| Crystal | Space group | Case | expt. | Theory | Remark | Result |
|---|---|---|---|---|---|---|
| stannite Cu2HgGeS4 | - | - | - | PBEsol | - | energy of formation -0.34 eV per atom |
| orthorhombic SnSiGe2 | Pmm2 | - | - | PBEsol | - | bulk modulus 64 GPa |
| rhombohedral BiRuTi2O6 | R3 | - | - | PBE | doubtful: it includes the strain energy of another functional's geometry | energy of formation -1.94 eV per atom |
| orthorhombic RhCu3 | Cmmm | - | - | LAK | - | density of states within about 0.2 eV of the Fermi level 0.666 states/eV per atom; mean Fermi velocity 4.145 10⁵ m/s |
| CsCl-type SiRu | - | - | - | WC | - | volume 12.5 Å³ per atom |
| trigonal Mg3Cd3SeTe5 | P3m1 | - | - | PBE | - | volume 34.1 Å³ per atom |
| monoclinic W4S7Se | Pm | +1% uniaxial strain along [010], other dimensions held | - | rev-vdW-DF2 | doubtful | mean electron mass 0.63 electron masses |
| AgCu7O4 | C2/m | - | - | PET-OMat-S (machine-learned potential) | - | volume 13.8 Å³ per atom |
| tetragonal Cu2InAlSe4 | I-4 | - | - | PBEsol | - | energy of formation -0.50 eV per atom |
| monoclinic SnGeSi4O12 | C2 | - | - | LDA | doubtful: it includes the strain energy of another functional's geometry | energy of formation -2.59 eV per atom |
| ZrTiS4 | R-3m | - | - | PBEsol | - | volume 17.1 Å³ per atom |
| Na3SbS4 | I-43m | -1% uniaxial strain along [111] | - | GW (G₀W₀@PBE) | - | theoretical smallest direct gap 3.400 eV |
| bcc platinum | - | - | Pt (Fm-3m): band gap 0 eV (a metal, no gap) | AM05 | - | theoretical band gap 0.00 eV |
| TaWS2Se2 | - | isolated sheet, -1.6% uniaxial strain in its plane, at right angles to a shortest lattice vector | - | r2SCAN | - | theoretical band gap 0.00 eV |
| trigonal Ge5C | P3m1 | - | - | PBE | doubtful | density of states within about 0.2 eV of the Fermi level 0.073 states/eV per atom |
| trigonal Al3AsSb2 | P3m1 | +1.5% uniaxial strain along [11-20] | - | PET-OMat-S (machine-learned potential) | - | energy relative to the unstrained cell 1.439 meV/atom; uniaxial stress, positive in tension 1.118 GPa |
| cubic NiTi2 | Fm-3m | - | NiTi2 (Fd-3m): formation enthalpy -20 kcal/mol (298 K) | PBE | - | energy of formation 0.04 eV per atom |
| cubic AuInCr4S8 | F-43m | spins alternating (001) planes | - | r2SCAN | - | theoretical band gap 0.99 eV |
| LuTaO4 | P1 | - | - | r2SCAN | doubtful: it includes the strain energy of another functional's geometry | energy relative to the P2/c order 76.03 meV/atom |
| SnSi4C5 | Imm2 | -0.5% biaxial strain in the (001) plane | - | PBEsol | - | longest distance from Sn to its first shell of neighbours 2.146 Å; strain normal to the (001) plane 0.375 % |
| defect chalcopyrite zinc indium telluride | - | +0.8% biaxial strain in the (001) plane | unstrained ZnIn2Te4 (I-4): smallest direct gap 1.87 eV (reflectivity) | PBE+D3 | - | theoretical smallest direct gap 0.857 eV |
| Si3As4 | P31c | - | - | PET-OMat-S (machine-learned potential) | - | volume 23.6 Å³ per atom |
| BiCrO3 | R32 | -2% uniaxial strain along [0001] | unstrained BiCrO3 (monoclinic distorted perovskite, C2/c): ordered moment 2.55 μB (powder, for Cr, neutron diffraction) | PBE0 | - | largest spin moment on one atom 2.469 μB |
| rhombohedral AgIn | R-3m | - | - | r2SCAN | - | density 8.899 g/cm³; mean distance to the nearest neighbour 2.972 Å; lattice constant a 3.216 Å; lattice constant c 13.92 Å; shortest distance from Ag to another atom 2.972 Å |
| monoclinic NbVWS8 | Cm | - | - | r2SCAN+D3(BJ) | - | lattice constant a 22.76 Å; lattice constant b 4.465 Å; lattice constant c 5.856 Å; density 3.260 g/cm³; mean distance to the nearest neighbour 2.192 Å; β of the conventional cell 90.28 ° |
| hexagonal GeSiC2 | P-6m2 | +1% uniaxial strain along [0001] | - | PET-OMAD-S+D3(BJ) (machine-learned potential) | - | volume 14.2 Å³ per atom |
| orthorhombic Cd4SSe2Te | Pmm2 | -1% uniaxial strain along [010] | - | PET-OMAD-S (machine-learned potential) | - | energy relative to the unstrained cell 0.389 meV/atom; uniaxial stress, positive in tension -0.435 GPa |
| tetragonal Ga2PAs | P-4m2 | -0.5% biaxial strain in the (100) plane | - | r2SCAN | - | static permittivity 12.2 |
| monoclinic Ga2Al2N3As | Cm | +0.75% uniaxial strain along [001] | - | PBE | - | density of states within about 0.2 eV of the Fermi level 0.070 states/eV per atom; energy relative to the unstrained cell 0.408 meV/atom; uniaxial stress, positive in tension 1.282 GPa |
| monoclinic TaNbO5 | P2/m | -1.5% biaxial strain in the (010) plane | - | PBEsol | - | volume 12.0 Å³ per atom |
| orthorhombic Al3N2As | Imm2 | - | - | PBE | - | density of states within about 0.2 eV of the Fermi level 0.143 states/eV per atom |
| ZnAl2SnO6 | P-3m1 | -1% biaxial strain in the (0001) plane | - | SevenNet-l3i5+D3(BJ) (machine-learned potential) | - | lowest optical phonon at the zone centre (negative if imaginary) 54.84 cm⁻¹ |